Calculated properties

## AgCd (Pm-3m), at the lattice parameters of MgAg
PBEsol results
single-crystal elastic constant C44: 63.59 GPa
isotropic Poisson ratio (VRH): 0.401

## Mg2Hg2S3Se (P3m1)
PBEsol results
single-crystal elastic constant C44: 13.78 GPa
isotropic Poisson ratio (VRH): 0.372
longitudinal wave velocity of the polycrystalline aggregate: 3.821 km s⁻¹
transverse wave speed c_T in a polycrystalline solid: 1.726 km s⁻¹
θ_D from the mean sound velocity: 198.6 K

## AlInTi4P2 (P-6m2)
MACE-MPA-0 (machine-learned potential) results
single-crystal elastic constant C44: 89.84 GPa

## Al3CuRh (P-3m1)
SevenNet-l3i5 (machine-learned potential) results
single-crystal elastic constant C44: 32.51 GPa
isotropic Poisson ratio (VRH): 0.359
longitudinal wave velocity of the polycrystalline aggregate: 5.842 km s⁻¹
transverse wave speed c_T in a polycrystalline solid: 2.739 km s⁻¹
θ_D from the mean sound velocity: 368.5 K

## WZ AlAs
GFN1-xTB (tight binding) results
single-crystal elastic constant C44: 22.05 GPa
isotropic Poisson ratio (VRH): 0.321
Vickers hardness (empirical model): 4.141 GPa
longitudinal wave velocity of the polycrystalline aggregate: 5.158 km s⁻¹
transverse wave speed c_T in a polycrystalline solid: 2.651 km s⁻¹
θ_D from the mean sound velocity: 317.0 K
experiment: AlAs (F-43m): Poisson's ratio = 0.27, Knoop hardness = 5 GPa, longitudinal speed of sound = 5.7 km/s (approximate, derived from GaAs/AlAs superlattice line frequencies with elastic model, along growth axis, Raman folded acoustic phonons), Debye temperature = 416 K (single crystal)

## rock-salt VC (Fm-3m)
AM05 results
single-crystal elastic constant C44: 195.2 GPa
isotropic Poisson ratio (VRH): 0.220
longitudinal wave velocity of the polycrystalline aggregate: 10.24 km s⁻¹
transverse wave speed c_T in a polycrystalline solid: 6.136 km s⁻¹
θ_D from the mean sound velocity: 980.6 K
experiment: Poisson's ratio = 0.22 (298 K)

## HfFeB (P-62m)
MACE-MPA-0 (machine-learned potential) results
single-crystal elastic constant C44: 142.3 GPa

## HgZnSe2 (P3m1)
PBEsol results
single-crystal elastic constant C44: 16.78 GPa
isotropic Poisson ratio (VRH): 0.349
longitudinal wave velocity of the polycrystalline aggregate: 3.424 km s⁻¹
transverse wave speed c_T in a polycrystalline solid: 1.650 km s⁻¹
θ_D from the mean sound velocity: 187.4 K

## wurtzite InAs (P63mc)
PET-MAD-S 1.6+D3(BJ) (machine-learned potential) results
single-crystal elastic constant C44: 21.82 GPa
isotropic Poisson ratio (VRH): 0.304
Vickers hardness (empirical model): 3.959 GPa
longitudinal wave velocity of the polycrystalline aggregate: 4.069 km s⁻¹
transverse wave speed c_T in a polycrystalline solid: 2.158 km s⁻¹
θ_D from the mean sound velocity: 236.5 K
experiment: InAs (F-43m): Poisson's ratio = 0.3, longitudinal speed of sound = 4.35 km/s, transverse speed of sound = 2.35 km/s, Debye temperature = 249 K (bulk value); InAs (sphalerite, F-43m): Vickers hardness = 3.3 GPa

## NbLi8O6 (R-3)
PET-OMat-S (machine-learned potential) results
single-crystal elastic constant C44: 63.55 GPa
isotropic Poisson ratio (VRH): 0.317
longitudinal wave velocity of the polycrystalline aggregate: 7.110 km s⁻¹
transverse wave speed c_T in a polycrystalline solid: 3.679 km s⁻¹
θ_D from the mean sound velocity: 591.7 K

## CsSr4 (R-3m)
PET-OMAD-S (machine-learned potential) results
single-crystal elastic constant C44: 3.74 GPa
isotropic Poisson ratio (VRH): 0.270
longitudinal wave velocity of the polycrystalline aggregate: 2.308 km s⁻¹
transverse wave speed c_T in a polycrystalline solid: 1.296 km s⁻¹
θ_D from the mean sound velocity: 111.3 K

## antiperovskite Ca3NBi (Pm-3m)
PBEsol results
single-crystal elastic constant C44: 51.31 GPa
isotropic Poisson ratio (VRH): 0.165
longitudinal wave velocity of the polycrystalline aggregate: 5.039 km s⁻¹
transverse wave speed c_T in a polycrystalline solid: 3.191 km s⁻¹
θ_D from the mean sound velocity: 368.5 K

## AlRuTaTi (P4mm)
PET-OMat-S (machine-learned potential) results
single-crystal elastic constant C44: 80.21 GPa
isotropic Poisson ratio (VRH): 0.317
longitudinal wave velocity of the polycrystalline aggregate: 5.104 km s⁻¹
transverse wave speed c_T in a polycrystalline solid: 2.643 km s⁻¹
θ_D from the mean sound velocity: 349.6 K

## Nb4Ta3ZrN8 (P3m1)
PET-OMAD-S (machine-learned potential) results
single-crystal elastic constant C44: 179.0 GPa
isotropic Poisson ratio (VRH): 0.261
longitudinal wave velocity of the polycrystalline aggregate: 6.842 km s⁻¹
transverse wave speed c_T in a polycrystalline solid: 3.893 km s⁻¹
θ_D from the mean sound velocity: 586.8 K

## Cd2PtLi (Fm-3m)
PBEsol results
single-crystal elastic constant C44: 63.67 GPa
isotropic Poisson ratio (VRH): 0.374

## Hg2SSe (P3m1)
PET-OMAD-S (machine-learned potential) results
single-crystal elastic constant C44: 12.00 GPa
isotropic Poisson ratio (VRH): 0.382
longitudinal wave velocity of the polycrystalline aggregate: 3.021 km s⁻¹
transverse wave speed c_T in a polycrystalline solid: 1.322 km s⁻¹
θ_D from the mean sound velocity: 148.1 K

## Zn3Mg2O5 (R3m)
MACE-MPA-0 (machine-learned potential) results
single-crystal elastic constant C44: 38.21 GPa

## NaCsO8I2 (R-3m)
SevenNet-l3i5+D3(BJ) (machine-learned potential) results
single-crystal elastic constant C44: 3.80 GPa
isotropic Poisson ratio (VRH): 0.304
longitudinal wave velocity of the polycrystalline aggregate: 2.455 km s⁻¹
transverse wave speed c_T in a polycrystalline solid: 1.302 km s⁻¹
θ_D from the mean sound velocity: 163.6 K

## Sn2Mn4CN (P-3m1)
PET-OMat-S (machine-learned potential) results
single-crystal elastic constant C44: 44.46 GPa

## HfWS4 (I-4)
MACE-MPA-0 (machine-learned potential) results
single-crystal elastic constant C44: 7.86 GPa
isotropic Poisson ratio (VRH): 0.325
longitudinal wave velocity of the polycrystalline aggregate: 2.403 km s⁻¹
transverse wave speed c_T in a polycrystalline solid: 1.223 km s⁻¹
θ_D from the mean sound velocity: 137.7 K

## Zn2SnGeO6 (R3)
PET-OMAD-S (machine-learned potential) results
single-crystal elastic constant C44: 77.50 GPa

## GaYN2 (P3m1)
PET-OMAD-S (machine-learned potential) results
single-crystal elastic constant C44: 30.39 GPa
isotropic Poisson ratio (VRH): 0.376
longitudinal wave velocity of the polycrystalline aggregate: 5.794 km s⁻¹
transverse wave speed c_T in a polycrystalline solid: 2.582 km s⁻¹
θ_D from the mean sound velocity: 354.6 K

## Zn3Cd2S3Se2 (R3m)
MACE-MPA-0+D3(BJ) (machine-learned potential) results
single-crystal elastic constant C44: 8.53 GPa

## CePrH4 (R-3m)
PET-OMat-S (machine-learned potential) results
single-crystal elastic constant C44: 29.07 GPa